Formula; Space group; System; observed; Theory; Remark; Result
InVO₄ (indium vanadate); No. 88; -; InVO4 (Cmcm): volume = 13.53 Å³/atom (diffraction); BEEF-vdW; -; volume 11.6 Å³/atom
Nb4Mn5Al; P4/mmm; (110) surface, 8.6 Å film; -; DFT-PBEsol; -; "mean distance to the nearest neighbour 2.525 Å; distance between the film's outermost nuclei 6.852 Å; shortest distance between two atoms 2.472 Å"
PbS₂ (lead(IV) sulfide); No. 58; -; -; hybrid DFT (HSE06); -; formation energy -0.29 eV/atom
CoRuSi₂; No. 4; (001) surface, 9.2 Å film; -; DFT (r2SCAN); -; magnetic moment 0.09 μB/atom
ordered Sr₀.₅Ca₀.₅NbO₃; No. 121; Mg replacing Ca (Mg_Ca), 1 in 4; -; DFT-PBEsol; -; density of states within about 0.4 eV of the Fermi level 0.304 states/eV per atom
AlY₃; No. 221; -; -; optPBE-vdW; doubtful: it includes the strain energy of another functional's geometry; formation energy -0.21 eV/atom
Ag₄Mg₂Sr; No. 139; (100) surface, 14.3 Å film; -; HISS; -; density of states within about 0.2 eV of the Fermi level 0.375 states/eV per atom
orthorhombic silver gallium sulfide; -; (010) surface, 11.9 Å film; -; DFT (LDA); doubtful: it includes the strain energy of another functional's geometry; surface energy 0.50 J/m2
Ni₆W₇; No. 166; (101̄1) surface, 8.1 Å film; -; MEAM (force field); -; surface energy 3.20 J/m2
ordered Ba₀.₅Sr₀.₂₅Ca₀.₂₅; No. 216; (110) surface, 13.3 Å film; -; hybrid DFT (HSE06); -; work function 2.50 eV
ZnCsAs; No. 187; (112̄0) surface, 4.2 Å film; -; r2SCAN+SOC; -; ionization potential 3.04 eV
Hf₄O₅; No. 87; -; -; mBEEF; doubtful: it includes the strain energy of another functional's geometry; formation energy -2.69 eV/atom